Simulation summary

We ran HSE06@PBE on neutral P_{Al} in Ga₂AlP₃ (space group Imm2) (30-atom host supercell) and found that its calculated widest gap near the Fermi level is 1.293 eV and its calculated gap between filled and empty levels is 0.469 eV.
We ran HSE06@PBE on neutral V_{Hg} in Hg₂SO₄ (space group P2/c) (28-atom host supercell) and found that its calculated widest gap near the Fermi level is 2.986 eV and its calculated gap between filled and empty levels is 2.986 eV.
We ran PBE0@PBE on Cd₃SeTe₂ (space group P3m1) and found that its calculated widest gap near the Fermi level is 1.730 eV and its calculated gap between filled and empty levels is 1.730 eV.
Experiment gives undoped PbFCl (P4/nmm) a band gap of 5.2 eV (single crystal, reflection spectroscopy). When S_{Cl} in matlockite (PbFCl) (space group P4/nmm) (1-in-8 replacement) is calculated with LDA, the calculated widest gap near the Fermi level is 2.277 eV and the calculated gap between filled and empty levels is 0.146 eV.
We ran HSE06@PBE on neutral V_{Se} (site 2 of 3) in Mg₂SSe (space group Cm) (36-atom host supercell) and found that its calculated widest gap near the Fermi level is 2.473 eV and its calculated gap between filled and empty levels is 2.473 eV.
Measurements on SiO2 (phase not stated) find a band gap of 9.0 eV (300 K). When SiO2 (space group C2/c) is calculated with HSE06@PBE, the calculated widest gap near the Fermi level is 7.489 eV and the calculated gap between filled and empty levels is 7.489 eV.
When Zn_{Al} in Ag₂GaAlO₄ (space group P3̄m1) (1-in-4 replacement) is calculated with WC, the calculated widest gap near the Fermi level is 0.775 eV and the calculated gap between filled and empty levels is 0.000 eV.
We ran LDA on neutral Nᵢ in AlB₂N₃ (space group Cmc2₁) (48-atom host supercell) and found that its calculated widest gap near the Fermi level is 3.261 eV and its calculated gap between filled and empty levels is 0.583 eV.
When Ga_{Sn} in SnGe₂Se₂Te (space group P3m1) (1-in-4 replacement) is calculated with PBEsol, the calculated widest gap near the Fermi level is 0.201 eV and the calculated gap between filled and empty levels is 0.000 eV.
We ran r2SCAN on Ti_{Zr} in HfSnZr₂O₆S₂ (space group Fmm2) (1-in-4 replacement) and found that its calculated widest gap near the Fermi level is 2.383 eV and its calculated gap between filled and empty levels is 2.383 eV.
When neutral P_{Al} in Al₂PAs (space group P4̄m2) (32-atom host supercell) is calculated with LDA, the calculated widest gap near the Fermi level is 0.542 eV and the calculated gap between filled and empty levels is 0.126 eV.
When a neutral S vacancy in a sheet of Sb2STe2 (35-atom cell) is calculated with PBEsol, the calculated widest gap near the Fermi level is 0.398 eV and the calculated gap between filled and empty levels is 0.179 eV.
We ran PBE on neutral Sb_{As} (site 1 of 2) in Mg₆As₂BiSb (space group C2) (30-atom host supercell) and found that its calculated widest gap near the Fermi level is 0.562 eV and its calculated gap between filled and empty levels is 0.562 eV.
We ran LDA on Bi substituting for Sn in SnGeO4 (space group I-4m2) (1 in 5) (remark: doubtful: the moment doesn't fit the electron count, so bands are partly filled on this k-mesh) and found that its calculated widest gap near the Fermi level is 0.926 eV and its calculated gap between filled and empty levels is 0.000 eV.
We ran HSE06@PBE on neutral V_{N} (site 6 of 6) in AlB₅N₆ (space group Cm) (36-atom host supercell) and found that its calculated widest gap near the Fermi level is 2.935 eV, its calculated gap between filled and empty levels is 0.676 eV, its net spin moment of the cell is 0.999 μB and its largest spin moment on one atom is 0.043 μB.
We ran SCAN on Mo_{Ta} in AgTaO₃ (space group R3̄c) (1-in-8 replacement) and found that its calculated widest gap near the Fermi level is 1.256 eV and its calculated gap between filled and empty levels is 0.000 eV.
When a neutral P-on-As antisite (site 4 of 4) in Al10Sb5PAs4 (space group P1) (40-atom cell) is calculated with HSE06@PBE, the calculated widest gap near the Fermi level is 1.664 eV and the calculated gap between filled and empty levels is 1.664 eV.
We ran optB88-vdW on Bi_{Te} (site 3 of 3) in Mo₄S₃Se₂Te₃ (space group Cm) (1-in-6 replacement) and found that its calculated widest gap near the Fermi level is 0.216 eV and its calculated gap between filled and empty levels is 0.000 eV.
When Sb_{Ge} in SnGe₂SiO₈ (space group C2) (1-in-4 replacement) is calculated with HSE06@PBE, the calculated widest gap near the Fermi level is 2.344 eV, the calculated gap between filled and empty levels is 1.232 eV, the net spin moment of the cell is 1 μB and the largest spin moment on one atom is 0.183 μB.
We ran HSE06 on Sn_{As} in CaMg₂As₂ (space group P3̄m1) (1-in-12 replacement) and found that its calculated widest gap near the Fermi level is 1.302 eV and its calculated gap between filled and empty levels is 0.000 eV.
We ran LDA on Al₂AsSb (space group P4̄m2) and found that its calculated widest gap near the Fermi level is 0.614 eV and its calculated gap between filled and empty levels is 0.614 eV.
When CdPbSSe (space group R3m) is calculated with HSE06, the calculated widest gap near the Fermi level is 1.173 eV and the calculated gap between filled and empty levels is 1.173 eV.
When Sb_{Te} (site 1 of 6) in Mo₄SSeTe₆ (space group Pm) (x_Sb = 8.33%) is calculated with vdW-DF-cx, the calculated widest gap near the Fermi level is 0.344 eV and the calculated gap between filled and empty levels is 0.000 eV.
We ran HSE06 on C_{N} (next to 4 Ga) in InGa₂N₃ (space group P6₃mc) (x_C = 5.56%) and found that its calculated widest gap near the Fermi level is 1.512 eV and its calculated gap between filled and empty levels is 0.000 eV.